DFT results

Task: estimate the PBE+D3 result for RbKBrI (P4/mmm) (+2.4% biaxial strain in the (001) plane).
Answer: hole effective mass (harmonic mean over directions) 1.556 m₀

Q: What does r²SCAN+D3(BJ) give for Hg3Bi2S2Cl8 (C2/m) (-3% biaxial strain in the (001) plane, other dimensions held)?
A: The calculated bandgap energy is 3.49 eV.
As measured, unstrained Hg3Bi2S2Cl8 (C2/m) has a band gap of 3.26 eV (optical measurement).

Q: What does DFT (PBE) give for a two-dimensional structure of NiO (+0.75% biaxial strain in its plane)?
A: The magnetic moment per atom is 0.54 μB/atom.

Q: What does DFT (PBEsol) give for tetragonal As3CsHg4 (P4/mmm)?
A: The average volume per atom is 25.9 Å³ per atom.

Task: estimate the PET-OMat-S (machine-learned potential) result for rocksalt PbSe (Fm-3m) (-0.8% biaxial strain in the (110) plane).
Answer: average volume per atom 29.8 Å³ per atom
Measurements on unstrained PbSe (Fm-3m) find a volume of 28.71 Å³/atom (diffraction).

Task: estimate the DFT (PBEsol) result for InB3N2As2 (R3m) (at 8 GPa).
Answer: change in cell volume -4.902 %

Task: estimate the DFT (r2SCAN) result for rhombohedral Al2BGa2P5 (R3m).
Answer: calculated lowest direct band-gap energy E_dir 0.996 eV

Task: estimate the PBE+D3(BJ) result for hexagonal MoS8TaW2 (P-6m2) (+1% biaxial strain in the (0001) plane).
Answer: average volume per atom 18.0 Å³ per atom

Task: estimate the optB88-vdW result for MgLa6In (P4/mmm) (remark: doubtful: it includes the strain energy of another functional's geometry).
Answer: formation energy per atom -0.16 eV per atom

Task: estimate the LAK result for Hf2ZrNbO8 (Cmmm) (remark: doubtful).
Answer: mean density of states in a window of roughly ±0.4 eV centred on EF 0.306 states/eV per atom

Task: estimate the DFT (PBEsol) result for MoCo9 (P-6m2) (+1.6% biaxial strain in the (0001) plane).
Answer: magnetic moment per atom 1.35 μB/atom

Task: estimate the PBE+U result for tetragonal CrO6Sr2Ti (P4/mmm).
Answer: mean density of states in a window of roughly ±0.2 eV centred on EF 0.385 states/eV per atom, spin polarization near the Fermi level 93.39 % and maximum spin magnetic moment on a single atom 1.905 μ_B

Q: What does GW (G₀W₀@PBE) give for hexagonal AlInN2 (P-6m2)?
A: The calculated lowest direct band-gap energy E_dir is 1.914 eV.
Measurements on Al0.5In0.5N (alloy, wurtzite, P63mc) find an optical gap of 2.56 eV (film, sputtered on sapphire, degenerate n-type 10^20-10^21 cm-3, Burstein-Moss shifted).

Q: What does WC give for monoclinic C6Hf2NbTi3 (C2/m) (-2.4% biaxial strain in the (001) plane)?
A: The mean density of states in a window of roughly ±0.4 eV centred on EF is 0.213 states/eV per atom.

Task: estimate the DFT (PBEsol) result for monoclinic HfN4TiZr2 (C2/m).
Answer: average volume per atom 11.1 Å³ per atom

Q: What does PBE+U give for Cu2O (Pn-3m) (at 6 GPa)?
A: The average volume per atom is 13.2 Å³ per atom.
When Cu2O (Pn-3m) at ambient pressure is measured, the volume is 12.96 Å³/atom (diffraction).